Calculated properties

compound; space group; system; expt.; functional; remark; result
CuAl; C2/m; jump of one host Cu atom into a neighboring Cu vacancy, 2.63 Å jump with fractional vector -0.15, 0, -0.47, from the 4i Cu site whose nearest neighbor is Al at 2.38 Å to the 4i Cu site whose nearest neighbor is Al at 2.49 Å, cell with β = 125°; -; GGA-PBEsol; not checked against measurements; "saddle-point energy relative to the initial state 0.92 eV; saddle-point energy relative to the final state of the forward jump 0.79 eV"
first intermediate in the aqueous cleavage of the Ge-O bond of Ge(OH)3-OGeH3 (a cluster model of GeO2) by F⁻; -; "3 further explicit waters, etchant at 1 mol/L, associative path; at this point: adduct"; -; B3LYP-D4/C-PCM; -; "Ge–O(leaving group) distance 1.856 Å; interatomic distance between Ge and F in the new bond 1.890 Å; angle between the newly formed bond and the leaving-group bond 178 degrees"
gas-phase ligand exchange WH2Cp2 + Al(CH3)3 → WH(CH3)Cp2 + AlH(CH3)2; -; -; -; transition-state theory with Eckart tunneling on ωB97M-V//ωB97X-D3(BJ); not checked against measurements; "log10 k at 100 °C (high-pressure limit, k in cm³ molecule⁻¹ s⁻¹) -37.4; log10 k at 200 °C (high-pressure limit, k in cm³ molecule⁻¹ s⁻¹) -32.8; log10 k at 300 °C (high-pressure limit, k in cm³ molecule⁻¹ s⁻¹) -29.7; log10 k at 400 °C (high-pressure limit, k in cm³ molecule⁻¹ s⁻¹) -27.6"
HfCl(NH2)⁺ + Cl + 2e⁻ channel in electron ionization of gaseous HfCl2(NH2); -; -; -; ωB97M-V//ωB97X-D3(BJ); not checked against measurements; thermodynamic threshold (T = 0 K) 12.13 eV
amorphous Si3N4 with 4.3×10¹⁴ cm⁻² NH2 and 4.3×10¹⁴ cm⁻² NH; -; "tetrakis(dimethylamido)hafnium adsorbed on a full inhibitor layer of dichlorodimethylsilane (bound by SiMe2Cl2 + H* → SiC2H6Cl* + HCl; 2.6 per nm²), cell footprint 1.16 nm²"; -; HSE06-D3(BJ)//r2SCAN+rVV10; "not checked against measurements; one patch of a glass that a learned potential made; the slab has a lower form"; energy of molecular adsorption, with negative values meaning bound -0.82 eV
CH3N(CH)CHCHNCH3* → CH3NCHCH* + CH3NCH* on Co/Si-terminated CoSi(100); -; -; -; rev-vdW-DF2; this method missed its lab check; energy barrier for the surface reaction from the adsorbed initial state 1.10 eV
beta′-NbRu; -; -; a = 3.053, c = 3.408 Å (diffraction); r²SCAN; the lattice has imaginary phonons at 295 K in one or more functionals; "a-axis length 3.051 Å; cell parameter along the c axis 3.390 Å"
H-transfer step from adsorbed C2H4 to the Ru(10-11) surface, C2H4* → CH2CH* + H*; -; -; -; RPBE//rev-vdW-DF2; -; "energy barrier for the surface reaction from the adsorbed initial state 0.42 eV; apparent activation barrier, referenced to the gas-phase reactant -0.36 eV"
wurtzite Al0.75Sc0.25N with 8.33% Y on the cation sublattice; -; (0001) film, εxx = εyy = +3%, single SQS cell (Al32Sc12Y4N48), single ferroelectric domain; -; LDA; not checked against measurements; "piezoelectric tensor element e33 3.73 C/m2; piezoelectric tensor element e31 -0.81 C/m2; piezoelectric tensor element e15 -0.14 C/m2; effective piezoelectric stress coefficient e31,f of a clamped film -4.33 C/m2"
gas-phase reaction SiBr4 → SiBr3 + Br; -; -; -; a collision-limit estimate on CCSD(T)//PBE0-D3(BJ) with Lindemann falloff; not checked against measurements; lg(k_upper / s⁻¹) at 300 °C, 100 Pa of N2 -17.0
zinc-blende ZnSe; -; B on Zn's site, charge +1, no free-carrier scattering, 1e20 defects/cm³, 300 K, relaxation-time approximation; -; PBEsol (partly with r2SCAN force constants) + T-matrix and Boltzmann transport; "the same calculation in r2SCAN missed its lab check on dopants that give free carriers; the defect's scattering is probably a little low"; "frequency below which phonons carry 50% of the heat 1.1 THz; MFP below which phonons contribute 50% of the lattice thermal conductivity 210 nm"
amorphous HfO2 between TaN(001) electrodes with 4.8 more O per nm²; -; "Hf atom (bonded to 7 O at 2.04 to 2.38 Å and 1 N at 2.36 Å; 2.5 Å into the amorphous HfO2 from the electrode's outer plane) in a stack"; -; LAK ΔSCF on r2SCAN geometries; "atoms' shifts narrowly missed their lab check; one small model of the interface; the stack has a lower, rebuilt form; a final state screened by an electron from the metal, up to 1 eV under the poorly screened one; the oxide's binding energies are probably too high"; offset of the solid's Fermi-referenced Hf 4f binding energy from the vacuum-referenced Hf 4f ionization energy of gaseous HfF4 -8.06 eV
copper; Fm-3m; strained along the (111) plane normal, no lateral cell relaxation; -; r²SCAN; -; bond length d of the most stretched Cu–Cu pair at a tensile strain of 15% 2.785 Å
gaseous VOBr⁺; -; cation of: bromooxovanadium; -; ωB97M-V//ωB97X-D3(BJ); -; GS spin multiplicity 2
[VO(H2O)5]2+ in water; -; S = 1/2 state in an octahedral environment; -; B3LYP-D4/C-PCM with no outer waters; -; "bond distance d(O–H) for the H with the most positive atomic charge 0.973 Å; ZPVE 335.9 kJ mol⁻¹; number of atoms coordinated to V 6"
gas-phase dissociative electron attachment e⁻ + Si(vinyl)F3 → Si(vinyl)F2 + F⁻; -; -; -; r2SCAN-D4//ωB97X-D3(BJ); not checked against measurements; thermodynamic threshold (T = 0 K) 3.55 eV